Calculated properties

silicon(IV) oxide (No. 5), -0.75% uniaxial strain along [100]
functional: GGA-PBEsol
mean atomic volume: 17.1 Å³/atom
experiment: unstrained SiO2 (P3221): volume = 13.03 Å³/atom (diffraction)

intermetallic TaAu3Al2 (No. 123)
functional: GGA-PBEsol
mean atomic volume: 16.2 Å³/atom

yttrium silver platinum phosphide (Y2Ag3Pt3P2) (No. 42)
functional: HSE
mean atomic volume: 18.5 Å³/atom

barium calcium platinum oxide (BaCaPt2O6) (No. 38)
functional: GGA-PBEsol
mean atomic volume: 12.4 Å³/atom